| crystal | space group | system | theory | remark | computed VBM–CBM gap [eV] | measured |
|---|---|---|---|---|---|---|
| BaCs2Se4Zn2 | C2/m, monoclinic | - | HSE06 | - | 2.64 | - |
| KTe2Y | P-3m1, trigonal | - | TPSSh | - | 1.98 | - |
| BaCaGa4O8 | Imm2, orthorhombic | - | HISS | - | 5.87 | - |
| CsSbO2 | C2/c | - | TASK | - | 3.63 | - |
| rocksalt lead(II) selenide | - | at 4 gigapascals | r²SCANh+SOC | - | 0.00 | PbSe (cubic, Fm-3m) at ambient pressure: band gap = 0.27 eV (300 K) |
| CsH2N | Cm, monoclinic | +1% biaxial strain parallel to (100) | GGA-PBEsol | - | 1.87 | - |
| As6B7N | I-4m2, tetragonal | - | GFN1-xTB (tight binding) | - | 1.35 | - |
| Na2O4SiSr | I-42m, tetragonal | - | evGW@r²SCAN | - | 7.29 | - |
| PdPtAgIn | I4/mmm | - | r²SCAN | - | 0.00 | - |
| As4GeMg2Pb | I-4, tetragonal | - | GGA-PBEsol | - | 0.28 | - |
| PtS4Zr | C2/m, monoclinic | - | HSE06+D3(BJ) | - | 0.77 | - |
| Sn3Ge | Fm-3m | - | WC | - | 0.00 | - |
| BiMg4P2Rb | R-3m, rhombohedral | - | HSE06 | - | 1.50 | - |
| scheelite strontium tungstate | I4_1/a, tetragonal | - | r²SCAN+D3(BJ) | - | 4.96 | - |
| Cd3Mg2Se3Te2 | R3m, rhombohedral | uniaxially strained by -2.4% along [0001] | PBEsol+D3(BJ) | - | 0.50 | - |
| Mo3B4 | Immm | on the lattice of Ta3B4 | HSE06 | - | 0.00 | - |
| As3GaP4Sb6 | R3m, rhombohedral | lattice fixed to that of In6GaP4As3 | HISS | - | 0.00 | - |
| MgS4SeZn4 | R3m, rhombohedral | - | r²SCAN | - | 2.23 | - |
| CdNbNi6 | P4/mmm, tetragonal | - | LDA | - | 0.00 | - |
| ScSe2Y | R3m, rhombohedral | - | HSE06 | - | 0.00 | - |
| AgF6GeTl | P312, trigonal | -4.5% biaxial strain parallel to (0001) | mBJ | - | 4.68 | - |
| TeS2 (tellurium disulfide) | C2, monoclinic | - | r²SCAN+D3(BJ) | doubtful: it relaxed to a cell whose proportions differ from the given one's by over 8% | 1.36 | - |
| Cl6InSeTl | I-4, tetragonal | uniaxially strained by -0.8% along [001] | GW (G0W0@r²SCAN) | - | 3.73 | - |
| zircon-type ScVO4 | I41/amd | - | CAM-B3LYP | - | 7.21 | optical gap = 3.49 eV (77 K, lowest band of the luminescence excitation spectrum) |
| InGaN2 | R-3m | on the lattice of ScGaN2 | HSE06 | - | 2.10 | In0.5Ga0.5N (alloy, wurtzite, P63mc): band gap = 1.75 eV (film, 295 K, optical absorption) |
| Br4Cl2Rb2Ti | I4/mmm, tetragonal | - | r²SCAN | - | 1.70 | - |
| CHfN3Nb3 | I4mm, tetragonal | - | HSE06 | - | 0.00 | - |
| BeO2Rb2 | I4/mmm, tetragonal | - | HSE06 | - | 4.10 | - |
| KSe (dipotassium diselenide) | P6_3/mmc, hexagonal | lattice fixed to that of KTe | Hartree-Fock | - | 7.21 | - |
| BrS4Sb2Sc | C2/m, monoclinic | - | HSE06 | - | 1.95 | - |
| As2Cu2Nb | P-3m1, trigonal | - | HSE06 | - | 0.00 | - |
| HgPbCl6 | R-3 | on the lattice of HgSnCl6 | RS-DDH | - | 1.98 | - |